1. ordered AuIn0.5Al0.5Te2 (space group I-4, #82): DFT-HSE06 calculated band gap 0.63 eV
2. Ga5AsTe4 (space group R3m, #160): G0W0 with spin-orbit coupling calculated band gap 0.95 eV
3. ScZrNb3C3N2 (space group R3m, #160): DFT-r2SCAN calculated band gap 0.00 eV
4. Rb10Cu2Cd3Sn3Sb2 (space group Cmcm, #63): DFT-HSE06 calculated band gap 0.55 eV
5. Na2BiTi2NbO3F12 (space group Cc, #9): r²SCANh calculated band gap 5.07 eV
6. osmium diphosphide (space group Cmce, #64): rev-vdW-DF2 calculated band gap 0.00 eV [experimental value: OsP2 (Pnnm): band gap = 1.13 eV (powder, 298 K, diffuse reflectance)]
7. CaTh2CuAs3Te (space group C2): DFT-HSE06 calculated band gap 1.04 eV
8. PbPtS (space group P2_13, #198): DFT-HSE06 calculated band gap 0.40 eV
9. Ba2GeP2N6 (space group C222_1, #20): DFT-HSE06 calculated band gap 4.53 eV
10. TmGaF6 (space group Fm-3m, #225): DFT-r2SCAN (remark: 4f levels left out) calculated band gap 7.49 eV
11. PrDyBiO4Cl (space group P4mm, #99): DFT-HSE06 (remark: 4f levels left out) calculated band gap 2.96 eV
12. stage-1 LiC6: DFT-r2SCAN calculated band gap 0.00 eV [experimental value: band gap = 0 eV (a metal, no gap)]
13. Pt7I8Br6 (space group Cmce, #64): DFT-HSE06 calculated band gap 0.49 eV
14. LiSr4CeCd4P7 (space group R3m, #160): DFT-r2SCAN calculated band gap 0.47 eV
15. Tl3MoNF5 (space group P1, #1): r²SCANh calculated band gap 2.53 eV
16. HfZr2N4 (space group Imma, #74): TASK calculated band gap 1.53 eV